First-principles data

PET-OMat-S (machine-learned potential) predicts that WPt₆Al₆ (space group #8) has a volume of 16 Å³ per atom.
LDA gives ZnTe (space group #186) a volume of 27 Å³ per atom. When ZnTe (F-43m) is measured, the volume is 28.08 Å³/atom (diffraction).
LDA gives Ge3Si5 (space group Cm) (at 8 GPa) a volume of 19 Å³ per atom.
MACE-MPA-0+D3(BJ) (machine-learned potential) predicts that KAuTe5 (space group Ibam) (remark: doubtful: it relaxed to a cell whose proportions differ from the given one's by over 8%) has a volume of 32 Å³ per atom.